HISS predicts that CO₆Sr₂W in P1̄, #2 has an elastic Debye temperature of 435.0 K.
PBEsol gives CaF₆Ge in R3̄, #148 (with the lattice vectors of SrGeF₆) a mean distance to the nearest neighbour of 1.869 Å and a mean distance from the Ca site to its 6 nearest neighbours of 2.261 Å.
PBEsol gives Ca₃GaZn₂ in P4/mmm, #123 (+1% equibiaxial strain in (100)) a density of states within about 0.2 eV of the Fermi level of 0.534 states/eV per atom, an energy relative to the unstrained cell of 0.898 meV/atom and a mean in-plane stress, positive in tension of 0.690 GPa.
r2SCAN predicts that rutile GeO2 in P42/mnm (-1% uniaxial strain along [001]) has a volume of 9.3 Å³ per atom. Measurements on unstrained GeO2 (P42/mnm) find a volume of 9.23 Å³/atom (diffraction).
r2SCAN gives AsB₄P₂Sb in P3m1, #156 a calculated smallest direct gap of 1.232 eV.
GFN1-xTB (tight binding) predicts that AlAs₃Ga₃N in Pm, #6 (-0.5% equibiaxial strain in (001)) has a lowest optical phonon at the zone centre (negative if imaginary) of 39.56 cm⁻¹.
PET-OMat-S (machine-learned potential) predicts that wurtzite magnesium selenide in P6₃mc, #186 has a volume of 27.0 Å³ per atom.
HSE06 gives C₅Si₃TaTi in P3m1, #156 a density of states within about 0.2 eV of the Fermi level of 0.269 states/eV per atom.
optB88-vdW predicts that Ge₇Sn in Pmm2, #25 has a density of states within about 0.2 eV of the Fermi level of 0.043 states/eV per atom.
HSE06 gives BaGaPtZn₂ in I4mm, #107 a formation energy of -0.53 eV per atom.
LDA predicts that Ag₃AuInLa in R3m, #160 (remark: doubtful: it includes the strain energy of another functional's geometry) has a formation energy of -0.34 eV per atom.
r2SCAN50 predicts that InAl3P3Sb in P3m1 (on the lattice of InAl3P3As) has a calculated smallest direct gap of 3.260 eV.
HSE06 predicts that CdS₂SeZn₂ in I4̄m2, #119 (at 1 GPa) has a calculated smallest direct gap of 2.495 eV.
r2SCAN predicts that cesium lead bromide (CsPbBr₃) in I4/mcm, #140 (+0.8% equibiaxial strain in (110)) has a calculated smallest direct gap of 2.230 eV.
HSE06 predicts that GeSiSn in P3̄m1, #164 has a volume of 25.6 Å³ per atom.
GAM gives TiPd3Zn2 in P4/mmm a density of states within about 0.2 eV of the Fermi level of 0.613 states/eV per atom, a spin polarisation near the Fermi level of -0.66 % and a largest spin moment on one atom of 0.307 μB.